First-principles data

Mg3ZnO4 (Pm-3m) was studied in r²SCAN, of the electrons alone, at long wavelengths, where its birefringence equals 0.000 and its refractive index equals 1.852.
Within r²SCANh, of the electrons alone, at long wavelengths, β-hafnium molybdate (No. 15) is found to have a birefringence of 0.057 and a refractive index of 2.059.
Within r²SCANh, of the electrons alone, at long wavelengths, BaTi$_2$O$_5$ (barium dititanate) (No. 62) is found to have a birefringence of 0.014 and a refractive index of 2.039.
Within HSE06, of the electrons alone, at long wavelengths, CaTa$_2$O$_6$ (calcium metatantalate) (No. 62) is found to have a birefringence of 0.152 and a refractive index of 2.059.
Al$_3$InAs$_4$ (No. 215) was studied in HSEsol, of the electrons alone, at long wavelengths, where its birefringence equals 0.000 and its refractive index equals 2.973.
Within PBEsol+U, on the structure from r²SCAN+U, of the electrons alone, at long wavelengths, MnNiAg$_2$O$_4$ (No. 10) is found to have a birefringence of 0.195 and a refractive index of 3.170.
defect chalcopyrite zinc indium selenide was studied in r²SCAN, of the electrons alone, at long wavelengths, where its birefringence equals 0.009 and its refractive index equals 2.621.
When CdGeP2 (I-42d) is measured, the size of the birefringence is 0.0135 (at 2100 nm, optically positive, prism) and the refractive index is 3.15 (chalcopyrite, at 10600 nm). Within HSEsol, of the electrons alone, at long wavelengths, chalcopyrite CdGeP2 (I-42d) is found to have a birefringence of 0.012 and a refractive index of 3.159.